elpasolite Cs$_2$NaInF$_6$ by MACE-MPA-0 (machine-learned potential) => incompressibility 32 GPa
trigonal VS$_2$ (vanadium(IV) sulfide) (space group P-3m1, #164), +2.4% biaxial strain in the (0001) plane by PBE+D3(BJ) => DOS(E$_F$) 0.867 states/eV per atom, Fermi velocity averaged over the Fermi surface 2.878 10⁵ m/s, energy difference ΔE with respect to the unstrained lattice 11.85 meV per atom, mean in-plane stress (negative in compression) 4.713 GPa
Hf$_3$S$_4$Se$_2$, nanosheet, -0.75% biaxial strain in its plane by GLLB-SC => orientationally averaged effective hole mass (harmonic average) 0.258 m₀
zinc-blende germanium carbide (space group F-43m, #216), +1% biaxial strain in the (001) plane by LDA => one-third of the trace of the high-frequency dielectric tensor 7.997, n$_∞$ (orientational average) 2.828, n$_e$ − n$_o$ -0.027
ScRh6C2S2 (space group Pm), on the lattice of ScRh6C2Se2 by rSCAN => N(E) within ~0.4 eV of E$_F$ 0.546 states/eV per atom
tetragonal Mg$_2$SSe (space group P-4m2, #115), -0.8% uniaxial strain along [001] by GW (G0W0 from PBE) => theoretical E$_g$ 4.29 eV
tetragonal Ca$_2$CrO$_2$Cl$_2$ (space group I4/mmm, #139) by GGA-PBE (remark: not the ground state) => orientationally averaged effective hole mass (harmonic average) 1.986 m₀, maximum local spin moment 3.400 μB
rhombohedral ZrNiSi$_4$ (space group R-3m, #166) by MACE-MPA-0 (machine-learned potential) => elastic modulus C$_{44}$ 77.88 GPa
orthorhombic Sb$_4$Se$_3$S$_3$ (space group Pmn2$_1$, #31), -2.4% biaxial strain in the (010) plane, other dimensions held by PBE+D3(BJ) (remark: doubtful: the k-points may have missed a band edge, or a crossing of bands) => theoretical E$_g$ 0.77 eV [measured: Sb4Se3S3 (alloy, Pnma): band gap = 1.33 eV (nanostructure, optical absorption)]
Gd3TiC (space group Pm-3m) by SevenNet-0 (machine-learned potential) => lowest zone-center optical phonon frequency (negative if imaginary) 70.78 1/cm
orthorhombic bismuth nickel oxide, +3% biaxial strain in the (001) plane, other dimensions held by GGA-PBE => N(E) within ~0.4 eV of E$_F$ 0.506 states/eV per atom
hexagonal ScNbAs$_2$ (space group P-6m2, #187) by GGA-PBEsol => volume per atom 18.5 Å³/atom